Computed values

Q: What does r2SCAN+rVV10 give for Mg2Zn3SeS4 in I-4m2?
A: The calculated band gap is 2.69 eV.

Task: estimate the DFT-PBEsol result for the (011) surface of WNi3 in Pmmn (no spin).
Answer: vacuum work function 5.12 eV

Q: What does DFT-HSE06 give for NaSr6Nb(BO3)6 in R-3?
A: The calculated min. direct gap is 4.58 eV.

Q: What does HSE06+D3 give for Hg3CdS4 in I-42m?
A: The calculated band gap is 0.86 eV.

Q: What does r2SCAN+rVV10 give for Pb4MnSn11Te16 (021) in Cm?
A: The E_surf is 0.34 J/m2.

Task: estimate the r2SCAN+rVV10 result for Ag2GeO3 (silver metagermanate) in P212121.
Answer: calculated density 6.60 g/cm³, energy above the convex hull of competing phases 35 meV/atom and atomization energy per atom 4.13 eV/atom

Task: estimate the DFT-r2SCAN result for MgTaOsIr in F-43m.
Answer: calculated density 15.98 g/cm³ and atomization energy per atom 6.77 eV/atom

Task: estimate the DFT-HSE06 result for K3AsSe3 in P213.
Answer: calculated min. direct gap 3.01 eV and calculated electronic band gap E_g with SOC included 2.94 eV

Q: What does DFT-HSE06 give for perovskite-type rubidium tantalate?
A: The calculated band gap is 3.46 eV.

Q: What does DFT (LDA) give for Mg6Cu2In (110) in Immm?
A: The E_surf is 0.89 J/m2.

Task: estimate the the study of a defect (r2SCAN, against HSE06's band edges) result for a substitutional Ga impurity at the Ru site in Ru2SeS3 in P21.
Answer: E_form (mid-gap Fermi level, growth conditions favoring the defect) 0.81 eV and defect formation energy E_f (most stable site, E_F at mid-gap, growth conditions favoring the defect) 0.81 eV

Task: estimate the r2SCAN+rVV10 result for Hf2TiO6 in Pbcn.
Answer: mean atomic volume 11.3 A^3/atom

Q: What does DFT-HSE06 give for Y6WO12 in R-3?
A: The calculated band gap is 4.56 eV.

Task: estimate the r2SCAN+rVV10 result for Rh7MoSe36Cl24 in P1.
Answer: shear modulus μ 9 GPa and Young's modulus of elasticity 23 GPa

Q: What does RPBE give for CaZn3Ga (112) in I4mm (remark: on the Ga side of (112), next to Ca, Ga and Zn)?
A: The E_a(H2(g) dissociative adsorption, RPBE) is 0.81 eV, the RPBE transition-state energy for H2 dissociation is 0.81 eV and the E_ads(dissociated H2, adjacent fragments, RPBE) is -0.02 eV.

Task: estimate the DFT-r2SCAN result for Zn3P2S8 (110) in C2 (remark: perhaps lowered by a distortion).
Answer: E_surf 0.21 J/m2

Q: What does r2SCAN+rVV10 give for a (130)-oriented surface of N6S5 (pentasulfur hexanitride) in C2/c?
A: The E_surf is 0.18 J/m2.

Task: estimate the DFT-r2SCAN result for the (10-1-1) surface of 1T-TiTe2 in P-3m1.
Answer: E_surf 0.38 J/m2

Q: What does G0W0 with the Wannier-Mott model (from r2SCAN) give for Ge2SeS in P21/m (remark: with the binding by the Wannier-Mott model)?
A: The calculated optical gap E_opt from G_0W_0 plus the Bethe-Salpeter equation is 1.70 eV.
Experiment gives Ge2SeS (alloy, Pnma) a band gap of 1.38 eV (polarised absorption and photoreflectance).

Q: What does DFT-r2SCAN give for Heusler Co2MnSn (110)?
A: The vacuum work function is 4.48 eV.

Q: What does the study of a defect (r2SCAN, against HSE06's band edges) give for interstitial Br in Ca2ZrO4 in Pbam?
A: The E_form (mid-gap Fermi level, growth conditions favoring the defect) is 4.51 eV and the formation energy of the interstitial with the Fermi level at midgap, referenced to the pure element is 3.43 eV.

Task: estimate the DFT-r2SCAN result for SrNi3Sb2 in C2/m (remark: the magnetic order is undecided).
Answer: largest atomic magnetic moment 0.39 μ_B, spontaneous magnetization 0.00 T, magnitude of the spin polarization at the Fermi level 0.00 % and energy of the lowest non-ferromagnetic order relative to the ferromagnetic state -2 meV per magnetic atom

Task: estimate the DFT-r2SCAN result for TlTbTe4 in P4/nbm.
Answer: mean atomic volume 33.9 A^3/atom

Q: What does optB86b-vdW give for rock salt lead selenide in Fm-3m?
A: The mean atomic volume is 29.1 A^3/atom.
As measured, PbSe (Fm-3m) has a volume of 28.71 Å³/atom (diffraction).

Q: What does r2SCAN+rVV10 give for ZnBeTe2 in P-4m2?
A: The calculated density is 5.43 g/cm³, the energy above the convex hull of competing phases is 18 meV/atom and the atomization energy per atom is 3.12 eV/atom.

Task: estimate the RPBE result for the (130) surface of Ti3GaN in Cmcm.
Answer: *OH adsorption energy ΔE from RPBE -1.83 eV, Cl adsorption energy (RPBE) -2.38 eV and energy of adsorption of Cl minus that of OH using the Hammer–Hansen–Nørskov revised PBE (RPBE) functional -0.554 eV

Q: What does r2SCAN+rVV10 give for K2Ba2Pt in P-3m1?
A: The total magnetic moment per atom is 0.00 μB per atom.

Task: estimate the DFT-r2SCAN result for Sc2Ge2O7 (scandium pyrogermanate) in P21/c.
Answer: E_f -2.69 eV/atom

Task: estimate the DFT-r2SCAN result for CuIn5Se4S4 in P-42m.
Answer: total magnetic moment per atom 0.00 μB per atom

Q: What does r2SCAN+rVV10 give for triphylite (lithium iron phosphate)?
A: The bulk elastic modulus is 105 GPa.
Measurements on it find a bulk modulus of 99 GPa (olivine, powder, 300 K, equation of state from X-ray diffraction).

Task: estimate the DFT-r2SCAN result for Ba3SrRu2O9 (11-2) in C2/c (remark: perhaps lowered by a distortion).
Answer: E_surf 0.97 J/m2

Task: estimate the DFT-r2SCAN result for Gd8Lu7RhO24 in P-1.
Answer: shear modulus μ 73 GPa and Young's modulus of elasticity 191 GPa